We ran DFT (PBEsol) on tetragonal SrSnO3 (I4/mcm) and found that its average volume per atom is 13.3 Å3/atom. When SrSnO3 (Pnma) is measured, the volume is 13.07 Å³/atom (diffraction).
When Hg_{Te}^{×} (site 1 of 5) in ordered Hg0.2Zn0.8Te (No. 8) (30-site supercell, all Δμ = 0 relative to the elemental phases) is calculated with DFT (PBE) (remark: doubtful), the E_form is 2.66 eV.
We ran DFT (PBE) on the chalcopyrite GaAgS2(110) surface (7.9 Å thick film) and found that its calculated energy gap is 1.80 eV. As measured, bulk GaAgS2 (I-42d) has a band gap of 2.7 eV (300 K, thermal gap).
We ran DFT (r2SCAN) on Tl3AsSe3 (No. 160) and found that its a is 10.08 Å and its lattice parameter c is 7.200 Å. Measurements on it find a = 9.8, c = 7.08 Å.